First-principles data

Calculations on cubic perovskite potassium manganese fluoride (ferromagnetic (001) planes stacked antiferromagnetically) with DFT (PBE) (remark: doubtful: it includes the strain energy of another functional's geometry) yield an E − E_FM (FM-initialized reference) of -17.41 meV per Mn atom.

With PBE+D4, we obtain for orthorhombic barium iodide (remark: doubtful: it includes the strain energy of another functional's geometry) a ΔE relative to P-62m of -1.85 meV per atom.

Calculations on indium fluoride (InF₃) (Pm-3m, No. 221) (in the unit cell of ScF₃) with PET-MAD-S 1.6 (machine-learned potential) yield a bulk modulus B_0 of 139 GPa.

Calculations on BiRuO₃ (R3c, No. 161) with MACE-MPA-0 (machine-learned potential) yield a bulk modulus B_0 of 123 GPa.

Calculations on C14 ScOs₂ (uniaxial strain ε = +0.5% along [1-100]) with PET-OMat-S (machine-learned potential) yield a volume of 16.9 Å³ per atom.

With DFT (PBEsol), we obtain for FeNiO2 (C2/m) a minimum first-shell distance around Ni of 2.084 Å and a first-shell Ni bond distance (max.) of 2.097 Å.

With DFT (PBE), we obtain for Pt₅RuGe₂Si (Pm, No. 6) (+2% biaxial (100) strain at constant perpendicular cell length) a computed bandgap of 0.00 eV.

Calculations on WSnS4 (P-6m2) with rev-vdW-DF2 yield a formation energy per atom of -0.46 eV atom⁻¹.

Calculations on NbMoN₂ (P-3m1, No. 164) with DFT (PBEsol) yield a volume of 10.2 Å³ per atom.

Calculations on SnSi₅Ge₆ (P3m1, No. 156) ((0001) biaxial strain, ε = +3%) with DFT (PBEsol) yield a total energy per atom referenced to zero strain of 20.11 meV per atom and an average in-plane stress (σ_xx + σ_yy)/2 (tensile > 0) of 4.722 GPa.

Calculations on rutile tin dioxide (P4₂/mnm, No. 136) (uniaxial strain ε = -0.75% along [001]) with rigid-ion Morse (force field) yield a volume of 11.9 Å³ per atom. In the lab, unstrained SnO2 (P42/mnm) shows a volume of 11.91 Å³/atom (diffraction).

With MACE-MPA-0 (machine-learned potential), we obtain for BaSrNb₂O₆ (P4/mmm, No. 123) (remark: without LO-TO splitting) a highest phonon wavenumber at q = 0 (without LO–TO splitting) of 576 cm⁻¹.

Calculations on HfGeSiO₆ (P2, No. 3) with DFT (PBE) yield a volume of 18.4 Å³ per atom.

Calculations on stannite-type CZTSe ((100) biaxial strain, ε = +1%) with HSEsol yield a computed minimum direct energy gap of 0.355 eV. As measured, unstrained Cu2ZnSnSe4 (kesterite, I-4) has a band gap of 1.0 eV (approximate value).

With DFT (PBEsol), we obtain for Au₃In (Cmmm, No. 65) a volume of 18.5 Å³ per atom. Measurements on Au3In (Pmmn) find a volume of 17.98 Å³/atom (diffraction).

Calculations on an isolated sheet of ZrSSe (+0.8% equibiaxial in-plane strain) with DFT (PBEsol) yield a CBM effective mass of 0.42 m_0.

Calculations on Ga4PAsSb2 (I-4) with DFT (LDA) yield a bulk modulus B_0 of 68 GPa.

Calculations on ruthenium tetraboride (RuB₄) (Pnnm, No. 58) (uniaxial strain ε = -2.4% along [100]) with PET-OMAD-S (machine-learned potential) yield a volume of 8.0 Å³ per atom.

Calculations on KNaNiF₄ (P4/mmm, No. 123) with DFT (r2SCAN) yield a highest spin moment of any atom of 1.730 μ_B.

With DFT (r2SCAN), we obtain for SrSnBi₂ (I4/mmm, No. 139) (uniaxial strain ε = +1.6% along [110]) a volume of 31.7 Å³ per atom.

Calculations on NiHgF₃ (Pm-3m, No. 221) (spin polarization neglected) with SCAN (remark: doubtful: it includes the strain energy of another functional's geometry) yield an energy with respect to the ferromagnetically initialized state of 1472 meV per Ni atom.

With PBE+D3(BJ), we obtain for LaOBiTe2 (P4/nmm) a lowest optical phonon frequency at Γ (imaginary shown as negative) of 20.54 cm⁻¹.

Calculations on lanthanum dialuminide (LaAl₂) (Fd-3m, No. 227) (in the unit cell of ScAl₂) with DFT (r2SCAN) (remark: without LO-TO splitting) yield a highest phonon wavenumber at q = 0 (without LO–TO splitting) of 463 cm⁻¹.

With DFT (r2SCAN), we obtain for Cu₃VSe₂S₂ (Cmm2, No. 35) (+2.4% biaxial (010) strain at constant perpendicular cell length) (remark: doubtful) a CBM effective mass of 1.73 m_0.

With WC, we obtain for RbAsF6 (R-3) (-0.8% uniaxial strain along [0001]) a computed minimum direct energy gap of 5.226 eV.

Calculations on WMoO6 (P21) (+2% biaxial strain in the (001) plane, other dimensions held) with DFT (PBEsol) (remark: doubtful) yield a reciprocal of the direction-averaged inverse hole effective mass of 1.565 m_0.

Calculations on In₂Al₃As₅ (C2, No. 5) with SevenNet-l3i5+D3(BJ) (machine-learned potential) yield a volume of 25.0 Å³ per atom.

Calculations on GaSbBN₃ (P3m1, No. 156) with PET-OMAD-S (machine-learned potential) yield a lowest optical phonon frequency at Γ (imaginary shown as negative) of -53.78 cm⁻¹.

Calculations on ZnSnO₂ (P4/nmm, No. 129) with PBEsol+D3(BJ) yield a reciprocal of the direction-averaged inverse hole effective mass of 0.642 m_0.

With DFT (PBEsol), we obtain for α-LiFeO2-type lithium indium oxide ((100) biaxial strain, ε = +3.6%) a total energy per atom referenced to zero strain of 10.86 meV per atom and an average in-plane stress (σ_xx + σ_yy)/2 (tensile > 0) of 4.665 GPa.

With WC, we obtain for BaPbZr₂O₆ (P4/mmm, No. 123) a computed bandgap of 3.28 eV.

With PET-OMAD-S (machine-learned potential), we obtain for Ba₂PbSnO₆ (P4/mmm, No. 123) (uniaxial strain ε = -0.5% along [110]) a total energy per atom referenced to zero strain of 0.253 meV per atom and a uniaxial stress (tension positive) of -1.103 GPa.